Simulation summary

- ZnMg2O3 (P-3m1): r2SCAN meta-GGA static εr 13.5
- AgAu4In (P-6m2): DFT (PBEsol) lattice parameter a 4.680 angstrom, lattice constant c 5.662 angstrom, ρ 15.62 g/cm3, mean nearest-neighbour distance 2.734 angstrom
- Ti2Hf3Nb2C7 (Imm2), +0.75% biaxial strain in the (001) plane: DFT (PBEsol) average volume per atom 11.3 Å³ per atom
- ω-Nb (P6/mmm): DFT (PBE) average volume per atom 18.4 Å³ per atom [lab value: Nb (Im-3m): volume 18.56 Å³/atom (diffraction)]
- MnSnBi (Fmmm), -1.5% biaxial strain in the (010) plane: DFT (PBE) lattice parameter a 5.535 angstrom, cell length b 9.915 angstrom, lattice constant c 9.728 angstrom, ρ 9.521 g/cm3, mean nearest-neighbour distance 2.886 angstrom, min. Mn–1NN distance 2.767 angstrom
- AuAg (P4/mmm): DFT (PBEsol) (remark: without LO-TO splitting) ω_max(Γ) 166 1/cm
- GaYSb2 (C2221), constrained to the LaGaSb2 lattice: DFT (PBEsol) (remark: doubtful) density of states within about 0.2 eV of the Fermi energy 0.223 states/eV per atom
- MoCrN2 (P-3m1): optB88-vdW (remark: doubtful) density of states within about 0.2 eV of the Fermi energy 0.673 states/eV per atom, avg. Fermi velocity vF 4.398 10⁵ m/s
- InRbS2 (I-42d), under 3 GPa: DFT (PBEsol) relative volume variation -10.88 %
- Gd3AlO6 (Cmc21): PBE+U max. atomic spin moment ms 6.840 μB
- 2H-SiC (P63mc): SCAN average volume per atom 10.4 Å³ per atom [lab value: volume 10.34 Å³/atom (diffraction)]
- CuCo (P-6m2), biaxial ε∥ = -1.6%, (10-10) plane: vdW-DF magnetic moment per atom 0.78 μB/atom
- wurtzite MgTe, +3% [1-100] uniaxial strain, lateral dimensions fixed: r2SCAN+rVV10 directional harmonic mean hole mass ⟨1/mh*⟩⁻¹ 0.504 m0, strain-induced change in total energy 5.231 meV per atom, uniaxial stress σ (positive in tension) 1.669 GPa
- Ag2SeBr6 (Fm-3m): HSE06@PBE computed minimum direct energy gap 2.040 eV
- PtNiF6 (R-3): DFT (PBE) magnetic moment per atom 0.25 μB/atom [lab value: saturation moment per atom 0.136 μB (LiSbF6 type, 4.2 K, magnetization vs 1/H)]
- TaSiC2 (P3m1): DFT (PBEsol) density of states within about 0.2 eV of the Fermi energy 0.282 states/eV per atom, Hill shear modulus 91.82 GPa, E_Hill 241.1 GPa, C11 380.6 GPa, C12 112.8 GPa, C13 135.1 GPa